PBEsol run on GaCoFeMn (F-43m) finished: lattice constant a = 5.647 Å, density = 8.830 g/cm³, mean distance to the nearest neighbour = 2.445 Å [expt.: a = 5.811 Å (300 K, powder X-ray diffraction)]
HSE06@PBE run on α-quartz SiO₂, [0001] axis strained uniaxially by -2% finished: calculated band gap = 7.70 eV [expt.: unstrained SiO2 (quartz, P3121): band gap 9.0 eV (approximate)]
LDA run on AlGaSc₂O₆ (R3) finished: mean electron mass = 2.68 electron masses
PBE run on Nb₂O₅ (C2/m) (remark: without LO-TO splitting) finished: top optical phonon = 930 cm⁻¹ [expt.: Nb2O5 (H, P2/m): highest zone-centre phonon 995 cm⁻¹ (298 K)]
PBE run on Al₁₀WNb (P312), -0.75% equibiaxial strain in (0001) finished: strain normal to the (0001) plane = 0.362 %
r2SCAN run on TiC (P63mc) finished: density of states within about 0.2 eV of the Fermi level = 0.100 states/eV per atom
PET-OMAD-S (machine-learned potential) run on MoTaGe₂Si₂ (Cm) finished: bulk modulus = 172 GPa
r2SCAN run on PtCoMgO₄ (Imma) finished: net moment = 0.00 μB per atom
PET-MAD-S 1.6 (machine-learned potential) run on BiCuS₂ (P3m1) finished: volume = 23.5 Å³ per atom [expt.: BiCuS2 (Pnma): volume 21.81 Å³/atom (diffraction)]
PET-OMat-S (machine-learned potential) run on Al₂GaIn₃N₆ (P3m1), +1.5% equibiaxial strain in (10-10) finished: volume = 13.7 Å³ per atom
PBE run on gamma-Ge₃N₄ (Fd-3m) finished: energy relative to the I-43d structure = 39.17 meV/atom
PBEsol run on B₂AlN₃ (P3m1) finished: volume = 7.4 Å³ per atom
MACE-MPA-0 (machine-learned potential) run on Se (C2/m) (remark: doubtful: it relaxed to a cell whose proportions differ from the given one's by over 8%) finished: volume = 23.5 Å³ per atom [expt.: Se (P21/c): volume 30.13 Å³/atom (diffraction)]
PBE0@PBE run on HfOS (P2₁3) finished: calculated band gap = 4.77 eV
PBE run on TiSnO₂ (P-6) finished: energy of formation = -1.72 eV per atom
AM05 run on HfMo2N3 (P-3m1), on the lattice of HfTa2N3 finished: density of states within about 0.2 eV of the Fermi level = 0.531 states/eV per atom
PBEsol run on AlAg (R-3m) finished: lattice constant a = 2.920 Å, lattice constant c = 13.18 Å, density = 6.903 g/cm³, mean distance to the nearest neighbour = 2.769 Å, shortest distance from Ag to its first shell of neighbours = 2.769 Å, longest distance from Ag to its first shell of neighbours = 2.920 Å
rVV10 run on SnTiSe₄ (Pmc2₁) finished: volume = 25.2 Å³ per atom
MACE-MPA-0+D3(BJ) (machine-learned potential) run on Hf2ZrTiO8 (I-42m) finished: energy of formation = -3.58 eV per atom
HSE06 run on Cr₂Se₃ (R-3) finished: largest spin moment on one atom = 3.055 μB [expt.: ordered moment 2.6 μB (for Cr, 6.5 K, quoted from the magnetic structure study of Adachi et al.)]
PBE run on beta-Sn₃N₄ finished: energy of formation = 0.44 eV per atom
PBEsol run on ThZn2 (P6/mmm), +1.2% shear strain between [1-100] and [11-20] finished: lowest optical phonon at the zone centre (negative if imaginary) = 111.1 cm⁻¹
PBE run on NiFeBa₄O₈ (Pc), +1.5% equibiaxial strain in (001) finished: longest distance from Fe to its first shell of neighbours = 1.806 Å, strain normal to the (001) plane = -1.908 %
PBE run on TiSiS₄ (P2) finished: energy of formation = -0.68 eV per atom